Computed values

compound; space group; system; theory; remark; result; experiment
Sr2HfMnO6; P4/mmm; ε_biax = -2.4% in the (001) plane; PET-OMat-S (machine-learned potential); not the ground state; volume 12.6 Å³/atom; -
AuCuSn2; P-3m1; -; PBE; -; volume 21.5 Å³/atom; -
Al2TeSe; R3m; -; CHGNet 0.3.0+D3(BJ) (machine-learned potential); -; "elastic constant C11 39.92 GPa; elastic constant C12 30.12 GPa; elastic constant C13 23.49 GPa; elastic constant C33 72.35 GPa; elastic constant C44 -18.67 GPa"; -
L12 AlFe3; -; -; r2SCAN; -; volume 12.1 Å³/atom; -
LaMnFeGe2; I-4m2; uniaxially strained by +4.5% along [110]; PBE; doubtful; mean transverse strain -0.799 %; -
tetragonal lead(II) titanate; P4mm; -; PBEsol; -; volume 12.5 Å³/atom; volume = 12.62 Å³/atom (298 K, diffraction)
ScInAl2As4; P4/mmm; -; r2SCAN; -; formation energy -0.49 eV/atom; -
SiGe; I-4m2; -; PBEsol; -; "lattice constant a 3.932 Å; lattice constant c 16.65 Å; density 3.898 g/cm³; mean distance to the nearest neighbour 2.396 Å; shortest distance from Si to another atom 2.374 Å"; -
alpha-cristobalite silicon(IV) oxide; -; -; PBE; -; volume 15.4 Å³/atom; volume = 14.36 Å³/atom (301 K, diffraction)
Sn3CdO4; P4mm; -; r2SCAN+rVV10; -; volume 17.3 Å³/atom; -
caesium (Cs); Im-3m; -; optB88-vdW; -; volume 79.7 Å³/atom; volume = 111.66 Å³/atom (78 K, diffraction)
GeSi5N8; I-4; -; PBE; doubtful; hole mass (harmonic mean over directions) 1.341 m_e; -
AuAlSn2; P-3m1; -; PBEsol; -; formation energy -0.12 eV/atom; -
Sc3In2AlN6; C2/m; ε_biax = -1.6% in the (001) plane; MACE-MPA-0+D3(BJ) (machine-learned potential); -; volume 11.0 Å³/atom; -
cubic hafnium(IV) oxide; Fm-3m; -; HSE06@PBE; -; calculated band gap 5.63 eV; HfO2 (phase not stated): band gap = 6.0 eV (gate oxide)
Ba3Ti2SnO9; Cmm2; uniaxially strained by +1.2% along [010]; RPBE; -; volume 14.4 Å³/atom; -
tetrabromostannane (SnBr4); P21/c; -; rev-vdW-DF2; -; mean electron effective mass 0.60 m_e; -
Sr2Ti2As2OF2; I4/mmm; -; SevenNet-0 (machine-learned potential); -; formation energy -2.40 eV/atom; -
γ′-Fe4C; Pm-3m; uniaxially strained by +1.6% along [110]; PBE; -; net magnetic moment 1.63 μB/atom; -
CuZn6O7; Imm2; -; MACE-MPA-0 (machine-learned potential); -; formation energy -1.41 eV/atom; -
MgInAlO4; R3m; uniaxially strained by -1.2% along [0001]; PBEsol; -; volume 11.1 Å³/atom; -
CdSiNSb; P3m1; uniaxially strained by +1.5% along [1-100]; MACE-MPA-0 (machine-learned potential); without LO-TO splitting; highest zone-center phonon frequency 785 cm-1; -
GaAl2NP2; Imm2; -; PBE; -; hole mass (harmonic mean over directions) 0.537 m_e; -
CoPdPt; P3m1; constrained to the CoPdNi lattice; LDA; -; "density of states within about 0.2 eV of the Fermi level 1.059 states/eV per atom; mean Fermi velocity 3.899 10⁵ m/s; spin polarisation near the Fermi level -47.71 %; largest spin moment on one atom 1.843 μB"; -